## ordered Sc0.5In0.5N in No. 166
PBEsol results
volume per atom: 11.8 Å^3/atom

## ordered Cd0.75Zn0.25Te in No. 215
Stillinger-Weber (force field) results
volume per atom: 32.5 Å^3/atom

## NbTi5 in No. 8
MACE-MPA-0 (machine-learned potential) results
volume per atom: 17.4 Å^3/atom

## ordered W0.5Mo0.5Te2 in No. 31
PBE+D3(BJ) results
volume per atom: 24.5 Å^3/atom

## Pt3Sc2Si2 in No. 55
PBE results
volume per atom: 16.3 Å^3/atom
experiment: volume 15.87 Å³/atom (298 K, diffraction)

## PtCuAl4 in P4/mmm
PET-MAD-S 1.6 (machine-learned potential) results
volume per atom: 16.7 Å^3/atom

## K2S in Fm-3m
PBEsol results
volume per atom: 33.0 Å^3/atom
experiment: volume 33.65 Å³/atom (diffraction)

## Hf2WTiC4 in C2/m
PBE results
volume per atom: 11.3 Å^3/atom